Q: What does LAK give for WGePbO6 [P2] (remark: doubtful)?
A: The direction-averaged hole mass m$_h$ (harmonic mean) is 2.341 m_e.

Q: What does PBEsol+D3(BJ) give for beta-silicon tetrabromide?
A: The direction-averaged hole mass m$_h$ (harmonic mean) is 2.631 m_e.

Q: What does PBE give for MgZn$_2$O$_3$ [No. 8] (under uniaxial strain of +2% in the [010] direction)?
A: The direction-averaged hole mass m$_h$ (harmonic mean) is 0.690 m_e, the strain energy is 1.760 meV atom⁻¹ and the applied uniaxial stress (σ > 0 for tension) is 2.365 GPa.

Q: What does PBE give for TiGe$_2$O$_6$ [No. 5] (under biaxial strain of -3% in the (010) plane, other dimensions fixed) (remark: doubtful)?
A: The direction-averaged hole mass m$_h$ (harmonic mean) is 4.260 m_e.

Q: What does PBEsol give for Mg$_4$HfSnO$_8$ [No. 12] (remark: doubtful)?
A: The direction-averaged hole mass m$_h$ (harmonic mean) is 2.094 m_e.

Task: estimate the rev-vdW-DF2 result for Mo$_2$SeTe$_3$ [No. 187] (-2% equibiaxial strain in (0001)) (remark: doubtful: the gap is so narrow that the bands may be inverted).
Answer: direction-averaged hole mass m$_h$ (harmonic mean) 0.921 m_e

Q: What does PBEsol give for MgZn$_4$S$_4$Se [No. 160]?
A: The direction-averaged hole mass m$_h$ (harmonic mean) is 0.399 m_e.

Q: What does PBE give for ScAl$_3$O$_6$ [No. 8] (under biaxial strain of +1% in the (100) plane, other dimensions fixed)?
A: The direction-averaged hole mass m$_h$ (harmonic mean) is 2.829 m_e, the strain energy is 2.093 meV atom⁻¹ and the mean in-plane stress (negative in compression) is 3.694 GPa.

Q: What does PBE give for Al$_3$As$_2$Sb [No. 156]?
A: The direction-averaged hole mass m$_h$ (harmonic mean) is 0.217 m_e.

Q: What does PBEsol give for MgZn$_3$O$_4$ [No. 156] (under biaxial strain of -3.6% in the (0001) plane, other dimensions fixed)?
A: The direction-averaged hole mass m$_h$ (harmonic mean) is 0.684 m_e, the strain energy is 33.72 meV atom⁻¹ and the mean in-plane stress (negative in compression) is -13.20 GPa.

Task: estimate the PBEsol result for BaPbSi$_2$O$_6$ [No. 38] (remark: doubtful).
Answer: direction-averaged hole mass m$_h$ (harmonic mean) 1.077 m_e

Q: What does LAK give for TlAg3Se2 [C2/m] (-2.4% biaxial strain in the (001) plane) (remark: doubtful)?
A: The direction-averaged hole mass m$_h$ (harmonic mean) is 0.429 m_e.

Q: What does PBE give for hexagonal cadmium telluride?
A: The direction-averaged hole mass m$_h$ (harmonic mean) is 0.162 m_e.
Experimentally, CdTe (F-43m) has a hole mass of 0.72 mₑ (of the heavy hole).

Q: What does GFN1-xTB (tight binding) give for WSSe [Cm] (+0.8% biaxial strain in the (100) plane)?
A: The direction-averaged hole mass m$_h$ (harmonic mean) is 0.687 m_e, the strain energy is 1.549 meV atom⁻¹ and the mean in-plane stress (negative in compression) is 1.701 GPa.

Q: What does r2SCAN+D3(BJ) give for Sb$_4$SeTe$_5$ [No. 8]?
A: The direction-averaged hole mass m$_h$ (harmonic mean) is 0.170 m_e.

Q: What does PBE give for B$_2$NP [No. 160]?
A: The direction-averaged hole mass m$_h$ (harmonic mean) is 0.298 m_e.

Q: What does vdW-DF-C09 give for CaAl$_2$ZrO$_6$ [No. 155]?
A: The direction-averaged hole mass m$_h$ (harmonic mean) is 0.979 m_e.

Task: estimate the LDA result for Ba$_3$Y$_2$O$_6$ [No. 139].
Answer: direction-averaged hole mass m$_h$ (harmonic mean) 1.414 m_e

Task: estimate the LDA (VWN) result for 2H delafossite AlCuO$_2$ (at 3 GPa) (remark: doubtful).
Answer: direction-averaged hole mass m$_h$ (harmonic mean) 4.508 m_e
In experiments on AlCuO2 (delafossite 3R, R-3m) at ambient pressure, the hole mass is 0.9 m_e (single crystal, in the basal plane, 300 K, ARPES).

Task: estimate the GFN1-xTB (tight binding) result for B3N2P [Imm2] (+1.6% uniaxial strain along [100], other dimensions held) (remark: doubtful).
Answer: direction-averaged hole mass m$_h$ (harmonic mean) 0.470 m_e

Q: What does LDA give for In$_2$Si$_3$O$_9$ [No. 193] (remark: doubtful)?
A: The direction-averaged hole mass m$_h$ (harmonic mean) is 1.986 m_e.

Task: estimate the mBJ result for LaScAl$_2$O$_6$ [No. 44] (remark: doubtful).
Answer: direction-averaged hole mass m$_h$ (harmonic mean) 1.323 m_e

Task: estimate the PBE+D3(BJ) result for disilicon dinitride oxide [No. 36] (+0.5% equibiaxial strain in (001)).
Answer: direction-averaged hole mass m$_h$ (harmonic mean) 2.201 m_e

Q: What does r2SCAN give for cristobalite-type BPO4 [I-4] (+1% uniaxial strain along [100], other dimensions held) (remark: doubtful)?
A: The direction-averaged hole mass m$_h$ (harmonic mean) is 3.681 m_e.

Q: What does PBE give for MgZrN$_2$ [No. 46] (remark: doubtful)?
A: The direction-averaged hole mass m$_h$ (harmonic mean) is 1.148 m_e.

Task: estimate the PBEsol result for K$_2$AgBi [No. 63] (under uniaxial strain of +1.5% in the [100] direction).
Answer: direction-averaged hole mass m$_h$ (harmonic mean) 1.289 m_e

Q: What does PBE give for Ba3HfSn2O9 [P4/mmm] (on the lattice of Ba3HfTi2O9)?
A: The direction-averaged hole mass m$_h$ (harmonic mean) is 1.528 m_e.

Q: What does rev-vdW-DF2 give for CdGe2Cl6 [P-3m1] (remark: doubtful)?
A: The direction-averaged hole mass m$_h$ (harmonic mean) is 2.333 m_e.

Task: estimate the PBEsol result for YScTaNbO8 [P2] (-1.2% uniaxial strain along [001]).
Answer: direction-averaged hole mass m$_h$ (harmonic mean) 1.859 m_e, strain energy 1.220 meV atom⁻¹ and applied uniaxial stress (σ > 0 for tension) -2.566 GPa

Task: estimate the rev-vdW-DF2 result for Ge$_3$SiO$_8$ [No. 12].
Answer: direction-averaged hole mass m$_h$ (harmonic mean) 1.310 m_e

Task: estimate the LAK result for HfZr$_2$TiO$_8$ [No. 21] (+1% equibiaxial strain in (001)) (remark: doubtful).
Answer: direction-averaged hole mass m$_h$ (harmonic mean) 3.064 m_e

Q: What does PBE give for SnGeSi2O8 [Imm2] (at 5 GPa)?
A: The direction-averaged hole mass m$_h$ (harmonic mean) is 1.315 m_e.